DFT results

CoSiP (Pmn21) / PBE / magnetization M: 0.00 μ_B/atom
AlMoO2(OH)2 (Fdd2) / a study of an altermagnet's splitting in HSE06 (with r²SCAN's k-mesh correction) / HSE06 mean altermagnetic band splitting: 0.025 eV
PtClF (P21) / HSE06 / computed energy gap: 2.60 eV
KBrO3 (R3m) / PBE / computed smallest direct band-gap energy Eg,dir: 3.99 eV
TlMoF4 (C2/c) / r²SCAN+U / computed energy gap: 3.69 eV
Co3Rh (Pm-3m) / r2SCAN / magnetization M: 1.72 μ_B/atom
Lu2Hf2O7 (Cm) / PBE / mass per unit volume: 9.70 g cm⁻³ / energy above the convex hull of competing phases: 53 meV per atom / cohesive energy per atom: 7.36 eV atom⁻¹ [measured: Lu2Hf2O7 (disordered fluorite, Fm-3m): density = 9.4 g/cm³ (approximate value)]
PbF4 (C2/c) / PBE / enthalpy of formation: -1.80 eV atom⁻¹ [measured: PbF4 (I4/mmm): formation enthalpy = -930.7 kJ/mol (298 K)]
SrTc2N4 (Cmm2) / HSE06 / computed energy gap: 0.72 eV
La2Pt2CdH5 (P4/mbm) / r²SCAN+D4 / mass per unit volume: 9.14 g cm⁻³ / electronic density of states at the Fermi level N(EF): 0.42 per eV per atom
TlBiCdF6 (P-6) / HSE06 / volume per atom: 14.8 Å³ per atom
PbZrF8 (Pc) / r2SCAN / volume per atom: 12.3 Å³ per atom
CsTaSe5 (C2) / r²SCAN+rVV10 / volume per atom: 32.0 Å³ per atom
Sr2CrReO6 (I4/m) / r²SCAN+rVV10 / computed energy gap: 0.00 eV [measured: Sr2CrReO6 (Fm-3m): band gap = 0.21 eV (film, optical absorption and electrical transport)]
Y4CAsS2 (I4/mmm) / r2SCAN / enthalpy of formation: -1.72 eV atom⁻¹
LaI3 (Cmcm) / HSE06 / computed energy gap: 2.65 eV [measured: band gap = 3.3 eV]
CoNi2 (Pnma) / r2SCAN / magnetization M: 1.11 μ_B/atom
ZnCr2TeSe3 (R-3m) / r2SCAN / magnetization M: 0.86 μ_B/atom
FeMoCl6 (R3) / r²SCAN+U+rVV10 / maximum local moment m_max: 4.04 μB / μ_0M_s: 0.12 T / energy gain of the FM state over the most stable alternative spin configuration: -41.6 meV per magnetic atom
ScCrFeSi2 (Cmme), double counting: fixed, kelvin: 600 / PBEsol+DMFT at 600 K with a fixed double counting / magnetic-ion character at the poorer band edge in DMFT, set to 0 if gapless or if a wide band determines the gap: 0.0 %
YMgTl (P63mc) / r2SCAN / magnetization M: 0.00 μ_B/atom
Ho2ReIrB4 (Pmn21) / PBE / K0: 205 GPa
CrFeGe2 (P21) / r2SCAN / mass per unit volume: 7.81 g cm⁻³ / energy above the convex hull of competing phases: 93 meV per atom / cohesive energy per atom: 3.91 eV atom⁻¹ / electronic density of states at the Fermi level N(EF): 0.27 per eV per atom
LaNi2Sn2 (P4/nmm) / r2SCAN / mass per unit volume: 8.07 g cm⁻³ / energy above the convex hull of competing phases: -14 meV per atom / cohesive energy per atom: 4.53 eV atom⁻¹ / electronic density of states at the Fermi level N(EF): 0.63 per eV per atom
SrCoN (Cmcm) / r2SCAN / maximum local moment m_max: 1.51 μB / μ_0M_s: 0.00 T / absolute DOS spin polarization at EF: 0.0 % / energy gain of the FM state over the most stable alternative spin configuration: -4 meV per magnetic atom
AuCu3-type LuPd3 / PBE / mass per unit volume: 12.00 g cm⁻³ / energy above the convex hull of competing phases: -181 meV per atom / cohesive energy per atom: 4.71 eV atom⁻¹ / electronic density of states at the Fermi level N(EF): 0.60 per eV per atom
HoAu3 (P63/mmc) / r2SCAN / modulus of rigidity: 23 GPa / Young's modulus of elasticity: 64 GPa
BaBePH (P3m1) / r2SCAN / mass per unit volume: 4.25 g cm⁻³ / energy above the convex hull of competing phases: -8 meV per atom / cohesive energy per atom: 3.70 eV atom⁻¹
LiOsWO6 (Cmmm) / r2SCAN / maximum local moment m_max: 1.12 μB / μ_0M_s: 0.00 T
KNO (C2/m) / r²SCANh / volume per atom: 15.8 Å³ per atom
Ni3Os5 (P-6m2) / r2SCAN / magnetization M: 0.00 μ_B/atom
LiVF3 (Pnc2) / r²SCAN+rVV10 / magnetization M: 0.00 μ_B/atom